[DFT-PBEsol] K (Im-3m, No. 229) (remark: doubtful): mean distance to the nearest neighbour = 4.474 Å, lattice constant a = 5.166 Å, mean distance from the K site to its 8 nearest neighbours = 4.474 Å; vs measured: a = 5.33 Å (bcc)
[DFT (r2SCAN)] Pb2Pd2Yb (I4/mmm, No. 139), at 1.5 GPa: volume = 24 Å³/atom
[SevenNet-0 (machine-learned potential)] Re2W (Fmmm, No. 69): volume = 15 Å³/atom
[r2SCAN+D3(BJ)-ATM] B6N5P (Cm, No. 8): formation energy = -0.8 eV/atom
[EAM (force field)] Fe2CoPd2Ni3 (C2/m), -0.8% biaxial strain in the (010) plane: energy relative to the unstrained cell = 1.226 meV/atom, mean in-plane stress, positive in tension = -2.009 GPa
[DFT-PBE] gaspéite (CNiO3) (remark: not the ground state): net magnetic moment = 0.4 μB/atom
[AM05] Al2CHfN2 (I4/mmm, No. 139) (remark: doubtful: it includes the strain energy of another functional's geometry): formation energy = -1.1 eV/atom
[MACE-MPA-0 (machine-learned potential)] Cr6SiAs (Pm-3): lowest optical phonon at the zone centre (negative if imaginary) = 137.4 cm⁻¹
[GW (G0W0@PBE)] MgGeN2 (R3m): calculated band gap = 1.1 eV; vs measured: MgGeN2 (Pna21): band gap = 4.28 eV (film, optical transmittance)
[DFT-PBEsol] O7Pb3Zr2 (I4/mmm, No. 139), at 12 GPa: volume = 14 Å³/atom
[DFT (r2SCAN)] Cu2F4Ni (Imma, No. 74): largest spin moment on one atom = 1.720 μB
[DFT (LDA)] AlB2N3 (P63mc, No. 186): lattice constant a = 2.724 Å, lattice constant c = 13.54 Å, density = 3.457 g/cm³, mean distance to the nearest neighbour = 1.588 Å, shortest distance from B to its first shell of neighbours = 1.511 Å, longest distance from B to its first shell of neighbours = 1.660 Å
[DFT (r2SCAN)] NaZn2 (P6/mmm, No. 191), at 16 GPa: volume = 14 Å³/atom
[DFT (LDA)] Sn3SiC4 (P-43m): lowest optical phonon at the zone centre (negative if imaginary) = 142.3 cm⁻¹, mean electronic relative permittivity = 8.998, long-wavelength refractive index (mean over directions) = 3.000, birefringence (extraordinary less ordinary index) = 0.000
[DFT-PBEsol] O7P2V (P21/c, No. 14), (001) biaxial strain, ε = -1.6% (remark: doubtful): density of states within about 0.4 eV of the Fermi level = 0.312 states/eV per atom, spin polarisation near the Fermi level = 99.64 %
[HSE06@PBE] InS3Sb, two-dimensional crystal: electron affinity = 4.3 eV